Calculated properties

According to DFT (r2SCAN), orthorhombic PdPt5Ag2 (Immm, No. 71) (uniaxial strain ∥ [001]: +1.6%, transverse dimensions constant) (remark: without LO-TO splitting) has an ω_max(Γ) of 207 cm⁻¹. At the DFT (r2SCAN) level, monoclinic magnesium metavanadate (C2/m, No. 12) (biaxial ε∥ = +1.6%, (001) plane) (remark: doubtful: this method may have relaxed the cell to another structure than the given one; without LO-TO splitting) shows an ω_max(Γ) of 1013 cm⁻¹. In experiments on unstrained MgV2O6 (C2/m), the highest zone-centre phonon is 925 cm⁻¹ (powder, Raman). According to hybrid DFT (HSE06), cubic HfPdZn2 (F-43m, No. 216) (remark: without LO-TO splitting) has an ω_max(Γ) of 182 cm⁻¹. According to SevenNet-l3i5 (machine-learned potential), orthorhombic CaLaNi2Si4 (Amm2, No. 38) (biaxial ε∥ = +3%, (100) plane) (remark: without LO-TO splitting) has an ω_max(Γ) of 381 cm⁻¹. According to HSE12s, trigonal Ni2CuIn3 (P-3m1, No. 164) (remark: without LO-TO splitting) has an ω_max(Γ) of 179 cm⁻¹. At the DFT (r2SCAN) level, monoclinic CdScGaSe2Te2 (C2, No. 5) (remark: without LO-TO splitting) shows an ω_max(Γ) of 278 cm⁻¹. At the DFT (PBEsol) level, rhombohedral RbOsF6 (R-3, No. 148) (remark: without LO-TO splitting) shows an ω_max(Γ) of 665 cm⁻¹. According to hybrid DFT (HSE06), monoclinic YBS3 (C2/m, No. 12) (biaxial ε∥ = +0.75%, (001) plane) (remark: without LO-TO splitting) has an ω_max(Γ) of 702 cm⁻¹. At the DFT (r2SCAN) level, cubic AuAgIn (F-43m, No. 216) (remark: without LO-TO splitting) shows an ω_max(Γ) of 135 cm⁻¹. At the hybrid DFT (HSE06) level, beta-tungsten trioxide (Pbcn, No. 60) (at p = 12 GPa) (remark: without LO-TO splitting) shows an ω_max(Γ) of 1132 cm⁻¹. According to PET-OMat-S (machine-learned potential), Cd4MgZnSe5Te (Cm) (-3% biaxial strain in the (001) plane) (remark: without LO-TO splitting) has an ω_max(Γ) of 299 cm⁻¹. According to rev-vdW-DF2, orthorhombic ordered Ba2Zn0.5Cd0.5 (Cmmm, No. 65) (remark: without LO-TO splitting) has an ω_max(Γ) of 93 cm⁻¹. According to optB88-vdW, monoclinic AgZnInS3 (Cm, No. 8) (remark: without LO-TO splitting) has an ω_max(Γ) of 330 cm⁻¹. At the DFT (PBEsol) level, hexagonal MoSiB4 (P6/mmm, No. 191) (remark: without LO-TO splitting) shows an ω_max(Γ) of 835 cm⁻¹. At the DFT (PBEsol) level, hexagonal rubidium iodide (P6_3/mmc, No. 194) (remark: without LO-TO splitting) shows an ω_max(Γ) of 91 cm⁻¹. Experimentally, RbI (Fm-3m) has a highest zone-centre phonon of 76 cm⁻¹ (film, far-infrared transmission). According to DFT (PBEsol), tetragonal ScZn2Si (P4/mmm, No. 123) (remark: without LO-TO splitting) has an ω_max(Γ) of 342 cm⁻¹. At the MACE-MPA-0 (machine-learned potential) level, monoclinic KNa2PO3S (Cm, No. 8) (remark: without LO-TO splitting) shows an ω_max(Γ) of 996 cm⁻¹. At the DFT (PBEsol) level, monoclinic VW2CN2 (C2, No. 5) (at p = 5 GPa) (remark: without LO-TO splitting) shows an ω_max(Γ) of 746 cm⁻¹. According to DFT (r2SCAN), orthorhombic CoPt3O6 (Cmmm, No. 65) (remark: not the ground state; without LO-TO splitting) has an ω_max(Γ) of 738 cm⁻¹. At the DFT (PBEsol) level, cubic TiNbVW (F-43m, No. 216) (biaxial ε∥ = -1.5%, (001) plane) (remark: without LO-TO splitting) shows an ω_max(Γ) of 250 cm⁻¹. According to DFT (PBEsol), Be2Cd2ZnHgS6 (Cm) (remark: without LO-TO splitting) has an ω_max(Γ) of 599 cm⁻¹. According to DFT (r2SCAN), AuAsO4 (I-4) (remark: without LO-TO splitting) has an ω_max(Γ) of 828 cm⁻¹. According to DFT (r2SCAN), GaN (R3m) (+1.6% biaxial strain in the (0001) plane) (remark: without LO-TO splitting) has an ω_max(Γ) of 712 cm⁻¹. In experiments on unstrained GaN (F-43m), the highest zone-centre phonon is 552 cm⁻¹. According to DFT (PBEsol), orthorhombic bismuth metasilicate (Cmc2_1, No. 36) (-3% [100] uniaxial strain) (remark: without LO-TO splitting) has an ω_max(Γ) of 1004 cm⁻¹.